Calculated properties

We ran GGA-PBEsol on Ag4Hg2Sn2SeS3Te4 (Cm, #8) and found that its a-axis length is 12.20 Å, its lattice constant b is 8.823 Å, its length of lattice vector c is 8.508 Å, its ρ is 6.367 g/cm3, its ⟨dNN⟩ is 2.571 Å and its β angle of the conventional unit cell is 90.03 degrees.

When a sheet of InSe is calculated with r²SCAN, the a-axis length is 4.036 Å, the ⟨dNN⟩ is 2.651 Å, the distance between the outermost atomic planes is 5.329 Å, the d_min(In–first shell) is 2.651 Å and the first-shell In bond distance (max.) is 2.797 Å.

We ran HSE on NaLiRaSnSe4 (I-4) and found that its a-axis length is 7.372 Å, its length of lattice vector c is 8.652 Å, its ρ is 4.877 g/cm3, its ⟨dNN⟩ is 2.702 Å, its d_min(Ra–first shell) is 3.468 Å and its first-shell Ra bond distance (max.) is 3.547 Å.

We ran r²SCAN on Hf2TlC (P63/mmc) (-1.5% uniaxial strain along [0001]) and found that its a-axis length is 3.339 Å, its length of lattice vector c is 14.51 Å, its ρ is 13.60 g/cm3, its ⟨dNN⟩ is 2.476 Å, its d_min(Hf–first shell) is 2.267 Å and its first-shell Hf bond distance (max.) is 2.267 Å. Experiment gives unstrained Hf2TlC (Cr2AlC type (H-phase), P63/mmc) a = 3.32, c = 14.63 Å. Experiment gives unstrained Hf2TlC (M2AX (211 MAX phase), P63/mmc) a density of 13.65 g/cm³ (theoretical density from lattice parameters).

When Ti3Ru2Cu (P4/mmm, #123) (uniaxial strain ε = +1.6% along [001]) is calculated with r²SCAN, the a-axis length is 3.054 Å, the length of lattice vector c is 9.345 Å, the ρ is 7.800 g/cm3, the ⟨dNN⟩ is 2.654 Å, the d_min(Ti–first shell) is 2.646 Å and the first-shell Ti bond distance (max.) is 2.674 Å.

We ran r²SCAN on X2 phase Y2SiO5 (+1% biaxial strain parallel to (001)) and found that its a-axis length is 14.59 Å, its lattice constant b is 6.808 Å, its length of lattice vector c is 10.39 Å, its ρ is 4.361 g/cm3, its ⟨dNN⟩ is 1.850 Å and its d_min(Y–first shell) is 2.211 Å. When Y2SiO5 (C2/c) is measured, a = 14.406, b = 6.728, c = 10.421 Å (diffraction, on the paper's own axes). When unstrained Y2SiO5 (C2/c) is measured, the density is 4490 kg/m³ (I2/a setting).

When C2H6Zn (P21/c, #14) (external pressure of 4 GPa) is calculated with HSE06+D3, the a-axis length is 3.592 Å, the lattice constant b is 6.463 Å, the length of lattice vector c is 6.827 Å, the ρ is 2.275 g/cm3, the ⟨dNN⟩ is 1.183 Å and the d_min(C–first shell) is 1.088 Å. Experiment gives C2H6Zn (P21/c) a = 7.457 Å (single crystal, 150 K, single-crystal X-ray diffraction, on the paper's own axes).

We ran r2SCAN+D3(BJ) on WTiMo2S8 (Imm2, #44) (uniaxial strain ε = +0.8% along [001]) and found that its a-axis length is 3.188 Å, its lattice constant b is 24.34 Å, its length of lattice vector c is 5.625 Å, its ρ is 5.174 g/cm3, its ⟨dNN⟩ is 2.400 Å and its d_min(Mo–first shell) is 2.405 Å.

When VSn2Se6 (P-31m) is calculated with r2SCAN+rVV10 (remark: not the ground state; doubtful), the a-axis length is 6.545 Å, the length of lattice vector c is 5.927 Å, the ρ is 5.756 g/cm3 and the ⟨dNN⟩ is 2.554 Å.

We ran r²SCAN on InGaSbAs (Cm) and found that its a-axis length is 14.37 Å, its lattice constant b is 4.329 Å, its length of lattice vector c is 7.502 Å, its ρ is 5.509 g/cm3, its ⟨dNN⟩ is 2.574 Å and its β angle of the conventional unit cell is 100.1 degrees.

We ran GGA-PBEsol on Fe3GaSn2 (P6/mmm) (remark: not the ground state) and found that its a-axis length is 5.062 Å, its length of lattice vector c is 4.396 Å, its ρ is 8.082 g/cm3 and its ⟨dNN⟩ is 2.567 Å.

We ran rev-vdW-DF2 on Cu2CrCl6 (R3) and found that its a-axis length is 6.167 Å, its length of lattice vector c is 17.24 Å, its ρ is 3.437 g/cm3 and its ⟨dNN⟩ is 2.227 Å.

When Mg3Cd3Se5Te (P3m1, #156) is calculated with r²SCAN, the a-axis length is 4.330 Å, the length of lattice vector c is 21.09 Å, the ρ is 4.521 g/cm3 and the ⟨dNN⟩ is 2.617 Å.

We ran r2SCAN+rVV10 on GaScB6N8 (Pmm2, #25) (external pressure of 1 GPa) and found that its a-axis length is 2.657 Å, its lattice constant b is 11.80 Å, its length of lattice vector c is 4.908 Å, its ρ is 3.146 g/cm3, its ⟨dNN⟩ is 1.515 Å and its average of the 3 shortest interatomic distances from the Sc site is 1.804 Å.

We ran GGA-PBEsol on Fe2Co5 (Immm) and found that its a-axis length is 2.471 Å, its lattice constant b is 3.479 Å, its length of lattice vector c is 17.34 Å, its ρ is 9.053 g/cm3 and its ⟨dNN⟩ is 2.453 Å.

We ran GGA-PBEsol on FePt4Zn (P4/mmm, #123) (-3% biaxial strain parallel to (001)) and found that its a-axis length is 2.663 Å, its length of lattice vector c is 11.66 Å, its ρ is 18.11 g/cm3, its ⟨dNN⟩ is 2.643 Å, its d_min(Zn–first shell) is 2.663 Å and its first-shell Zn bond distance (max.) is 2.663 Å.

When UNCl (P4/nmm, #129) (uniaxial strain ε = +2% along [001]) is calculated with GGA-PBEsol, the a-axis length is 3.799 Å, the length of lattice vector c is 7.109 Å, the ρ is 9.304 g/cm3, the ⟨dNN⟩ is 2.503 Å, the d_min(Cl–first shell) is 3.059 Å and the first-shell Cl bond distance (max.) is 3.328 Å. In the lab, unstrained UNCl (P4/nmm) shows a = 3.979, c = 6.811 Å.

When MgHg3S4 (R3m) (+4.5% biaxial strain in the (11-20) plane) is calculated with r²SCAN, the a-axis length is 4.253 Å, the length of lattice vector c is 42.35 Å, the ρ is 5.934 g/cm3, the ⟨dNN⟩ is 2.563 Å, the d_min(S–first shell) is 2.503 Å and the first-shell S bond distance (max.) is 2.625 Å.

When BaSrCuAsO (Pm, #6) (ordered Pm structure with 64% unlike-atom pairs) is calculated with HSE, the a-axis length is 6.861 Å, the lattice constant b is 4.144 Å, the length of lattice vector c is 8.541 Å, the ρ is 5.455 g/cm3 and the ⟨dNN⟩ is 2.345 Å.

We ran r²SCAN on Fe7Co5PtNi (P4mm, #99) (external pressure of 5 GPa) and found that its a-axis length is 2.804 Å, its length of lattice vector c is 20.45 Å, its ρ is 9.698 g/cm3, its ⟨dNN⟩ is 2.445 Å, its d_min(Co–first shell) is 2.417 Å and its first-shell Co bond distance (max.) is 2.835 Å.

We ran r²SCAN on Ti2Rh4Ni2B (I4/mmm) (+2% uniaxial strain along [110]) and found that its a-axis length is 5.584 Å, its length of lattice vector c is 7.327 Å, its ρ is 9.242 g/cm3, its ⟨dNN⟩ is 2.135 Å, its d_min(Ti–first shell) is 2.674 Å and its first-shell Ti bond distance (max.) is 2.793 Å.

We ran GGA-PBEsol on U2NiZnSn2 (P-6m2, #187) and found that its a-axis length is 4.825 Å, its length of lattice vector c is 5.722 Å, its ρ is 12.05 g/cm3 and its ⟨dNN⟩ is 2.748 Å.

When Sc5Ag4In (P4/mmm) (+1.5% biaxial strain in the (001) plane) is calculated with r²SCAN, the a-axis length is 3.485 Å, the length of lattice vector c is 17.07 Å, the ρ is 6.178 g/cm3, the ⟨dNN⟩ is 2.980 Å, the d_min(In–first shell) is 3.095 Å and the first-shell In bond distance (max.) is 3.506 Å.

When Sn5S2SeTe2 (C2/m, #12) is calculated with r²SCAN, the a-axis length is 14.26 Å, the lattice constant b is 4.298 Å, the length of lattice vector c is 10.49 Å, the ρ is 5.870 g/cm3, the ⟨dNN⟩ is 2.953 Å and the β angle of the conventional unit cell is 119.2 degrees.

When Hf2Ga3 (Cmcm, #63) (uniaxial strain ε = +1.5% along [010]) is calculated with GGA-PBEsol, the a-axis length is 3.292 Å, the lattice constant b is 25.56 Å, the length of lattice vector c is 4.168 Å, the ρ is 10.72 g/cm3, the ⟨dNN⟩ is 2.630 Å and the d_min(Hf–first shell) is 2.812 Å.

When Ag4Sn (C2/m) is calculated with r²SCAN, the a-axis length is 9.266 Å, the lattice constant b is 4.253 Å, the length of lattice vector c is 6.541 Å, the ρ is 9.890 g/cm3, the ⟨dNN⟩ is 2.910 Å and the β angle of the conventional unit cell is 134.2 degrees. As measured, Ag4Sn (Mg type (hP2), P63/mmc) has a density of 10 g/cm³.

We ran r²SCAN on Hg3Zn3Se4Te2 (P3m1, #156) (+1% biaxial strain parallel to (0001)) and found that its a-axis length is 4.324 Å, its length of lattice vector c is 20.99 Å, its ρ is 6.690 g/cm3, its ⟨dNN⟩ is 2.577 Å, its d_min(Te–first shell) is 2.646 Å and its first-shell Te bond distance (max.) is 2.788 Å.

When C5H5ClIAs (P21/m, #11) (external pressure of 1 GPa) is calculated with r2SCAN+D3(BJ), the a-axis length is 7.301 Å, the lattice constant b is 6.287 Å, the length of lattice vector c is 8.508 Å, the ρ is 2.588 g/cm3, the ⟨dNN⟩ is 1.300 Å and the d_min(I–first shell) is 1.639 Å.

We ran PBE+U on K2V2Al2O7 (Cm, #8) and found that its a-axis length is 9.749 Å, its lattice constant b is 6.097 Å, its length of lattice vector c is 9.188 Å and its β angle of the conventional unit cell is 116.0 degrees.

We ran GGA-PBE on Hf8TiFe11 (I4/m, #87) and found that its a-axis length is 9.745 Å and its length of lattice vector c is 6.222 Å.

When As4Te3 (R-3m, #166) (+1.6% biaxial strain parallel to (0001)) is calculated with r²SCAN, the a-axis length is 4.059 Å, the length of lattice vector c is 39.24 Å, the ρ is 6.073 g/cm3, the ⟨dNN⟩ is 2.798 Å, the d_min(Te–first shell) is 2.831 Å and the first-shell Te bond distance (max.) is 2.995 Å.

When C6H18SSi2 (C2/c) (at 4 GPa) is calculated with HSE06+D3, the a-axis length is 17.49 Å, the lattice constant b is 5.138 Å, the length of lattice vector c is 10.71 Å, the ρ is 1.379 g/cm3, the ⟨dNN⟩ is 1.182 Å and the d_min(H–first shell) is 1.085 Å.